DFT results

[HSEsol] orthorhombic GaAl₂N₃ (space group Immm, orthorhombic), -0.75% biaxial strain parallel to (010): calculated band gap = 4.07 eV [experiment: GaAl2N3 (alloy, P63mc): band gap = 4.87 eV (film, optical transmittance and reflectance)]
[PBEsol] rhombohedral Pt₂Cu₃ (space group R3̄m, rhombohedral), +2.4% biaxial strain parallel to (0001): calculated band gap = 0.00 eV
[HSE06] trigonal Ta₂HfMoP₄ (space group P3m1, trigonal): calculated band gap = 0.00 eV
[HSE06] triclinic Cu₂Pb₃GeAs₆ (space group P1, triclinic): calculated band gap = 0.00 eV
[PBEsol] monoclinic In₂GaAlSe₄ (space group C2, monoclinic): calculated band gap = 0.90 eV
[MS2] trigonal Mg₂SrS₃ (space group P3̄m1, trigonal): calculated band gap = 2.98 eV
[GW (G0W0@HSE06)] tetragonal Al₅AsSb₄ (space group I4̄, tetragonal), external pressure of 1.5 GPa: calculated band gap = 1.87 eV
[HSE06@PBE] orthorhombic Al₄P₂AsSb (space group Pmm2, orthorhombic): calculated band gap = 1.17 eV
[r2SCAN] orthorhombic Sr₂IrNi₂ (space group Immm, orthorhombic): calculated band gap = 0.00 eV
[rev-vdW-DF2] infinite-layer CaCuO₂: calculated band gap = 0.00 eV [experiment: band gap = 1.5 eV]
[r2SCAN] orthorhombic Cu₂SiS₃ (space group Imm2, orthorhombic), -1.5% biaxial strain parallel to (010): calculated band gap = 0.53 eV [experiment: unstrained Cu2SiS3 (phase not stated): band gap = 2.56 eV]
[DD-r2SCANH] cubic Na₂OsZnC₆N₆ (space group Fm3̄m, cubic): calculated band gap = 5.16 eV
[vdW-DF] TaW2Ti (space group Imm2): calculated band gap = 0.00 eV
[HSE06] Sc2ZrZnCu2Al3 (space group Amm2): calculated band gap = 0.00 eV
[r2SCAN+SOC] SrLa2Zn3 (space group P4/mmm): calculated band gap = 0.00 eV
[PBEsol] orthorhombic LaInO₃ (space group Pnma, orthorhombic), ε_[100] = -2.25%, uniaxial: calculated band gap = 2.89 eV
[GW (G0W0@HSE06)] trigonal W₂CrSe₄Te₂ (space group P3m1, trigonal) (remark: not the ground state; doubtful: the differences between the cells may be largely numerical noise or rounding): calculated band gap = 0.83 eV
[HSE06] orthorhombic AlB₂PAs₂ (space group Imm2, orthorhombic), external pressure of 5 GPa: calculated band gap = 1.25 eV
[HSE06] SiN2 (space group Pa-3): calculated band gap = 6.73 eV
[PBEsol] cubic MnFe₂Si (space group Fm3̄m, cubic), -0.8% biaxial strain parallel to (110): calculated band gap = 0.00 eV
[HSE06] half-Heusler TaRhSn, +3% biaxial strain parallel to (001): calculated band gap = 1.32 eV
[vdW-DF2] tetragonal Ta₂Nb₄Mo₃W₃ (space group I4/mmm, tetragonal): calculated band gap = 0.00 eV
[r2SCAN+D3(BJ)] trigonal Hf₂NbTe₆ (space group P3̄1m, trigonal): calculated band gap = 0.00 eV
[r2SCAN] tetragonal MoMn₂Pt (space group P4/mmm, tetragonal), keeping the CrMn₂Pt lattice (remark: doubtful): calculated band gap = 0.00 eV